NaZnHI2 in Pmmm; DFT (LDA); theoretical smallest direct gap: 1.030 eV
WRuCuAl in Pmmm; DFT-PBE; volume: 14 Å³/atom
fluorite-type tin dioxide in Fm-3m; DFT-PBE; density of states within about 0.2 eV of the Fermi level: 0.032 states/eV per atom
L12 Fe3Pt in Pm-3m, +1.2% biaxial strain in the (001) plane; DFT-PBEsol; density of states within about 0.2 eV of the Fermi level: 1.142 states/eV per atom; mean Fermi velocity: 3.140 10⁵ m/s; spin polarisation near the Fermi level: -45.08 %; largest spin moment on one atom: 2.623 μB; energy relative to the unstrained cell: 1.259 meV/atom; mean in-plane stress, positive in tension: 1.096 GPa; vs experiment: unstrained Fe3Pt (Cu3Au type, Pm-3m): ordered moment = 2.7 μB (for Fe, 4.2 K, atomically ordered)
Al3GaN4 in P3m1, +1.5% shear strain between [1-100] and [0001]; HSE06@PBE; theoretical smallest direct gap: 4.446 eV; vs experiment: Al0.75Ga0.25N (alloy, wurtzite, P63mc): band gap = 5.25 eV (film, 300 K, deep-UV photoluminescence)
Al4PAs2Sb in Pm, +0.8% uniaxial strain along [001]; DFT (LDA); volume: 23 Å³/atom
SnGe in P63mc; PET-OMat-S (machine-learned potential); volume: 30 Å³/atom
HfTi2Se6, sheet, -1.2% uniaxial strain in its plane, at right angles to a shortest lattice vector; HSEsol; theoretical band gap: 0.0 eV
InGaSe3, sheet, +2% uniaxial strain in its plane, at right angles to a shortest lattice vector, other dimensions held; DFT-PBE; mean distance to the nearest neighbour: 2.529 Å; height between the outermost atoms: 6.494 Å; shortest distance from Ga to its first shell of neighbours: 2.362 Å; longest distance from Ga to its first shell of neighbours: 2.574 Å
GeScSb3S7 in P3m1, -3% uniaxial strain along [0001]; rVV10; mean transverse strain: 0.591 %
HfMoSe3Te in P3m1, +1% biaxial strain in the (0001) plane; rev-vdW-DF2; volume: 24 Å³/atom
HfRu in Pm-3m, on the lattice of HfCo; DFT-PBE; bulk modulus: 282 GPa
cubic rubidium sulfide; PBE+D3(BJ); lowest optical phonon at the zone centre (negative if imaginary): 84.33 cm⁻¹; mean electronic relative permittivity: 3.203; long-wavelength refractive index (mean over directions): 1.790; birefringence (extraordinary less ordinary index): 0.000
RuPt in P4/mmm; WC; density of states within about 0.2 eV of the Fermi level: 1.380 states/eV per atom; mean Fermi velocity: 4.722 10⁵ m/s
Al5P3As2 in Imm2; PET-OMAD-S+D3(BJ) (machine-learned potential); shear modulus (Hill average): 39.53 GPa; Young's modulus (Hill average): 102.0 GPa; Poisson's ratio (Hill average): 0.290; Vickers hardness (empirical estimate): 5.969 GPa; longitudinal speed of sound in a polycrystal: 6.666 km/s; transverse speed of sound in a polycrystal: 3.623 km/s
Ge3Si3N8 in Pm, -2.4% biaxial strain in the (100) plane; DFT-PBE; mean in-plane stress, positive in tension: -9.820 GPa
Sb3In2GaSe6Te3, sheet; PW91 (remark: doubtful); ionization energy: 4.8 eV
CsPbBr2Cl in P4/mmm, +1% biaxial strain in the (110) plane; PET-MAD-S 1.6 (machine-learned potential); energy relative to the unstrained cell: 0.797 meV/atom; mean in-plane stress, positive in tension: 0.315 GPa
zirconium nitride in P63/mmc; DFT (LDA); density of states within about 0.2 eV of the Fermi level: 0.259 states/eV per atom
Al2NP in P-4m2; DFT-r2SCAN; energy of formation: -0.9 eV/atom
IrPt2 in Immm, +3% biaxial strain in the (001) plane; revTPSS; mean Fermi velocity: 3.399 10⁵ m/s
hcp aluminum in P63/mmc, -1.6% biaxial strain in the (0001) plane; SevenNet-l3i5 (machine-learned potential) (remark: without LO-TO splitting); top optical phonon: 259 cm-1
CdZnSe2 in P3m1, +1% biaxial strain in the (0001) plane, other dimensions held; B3PW91; theoretical smallest direct gap: 1.880 eV; vs experiment: unstrained CdZnSe2 (alloy, F-43m): band gap = 2.1 eV (experimental value quoted from Adachi's 2009 compilation)
YSc2In2N5 in R3m, +1.5% uniaxial strain along [11-20]; DFT-PBE; theoretical smallest direct gap: 1.735 eV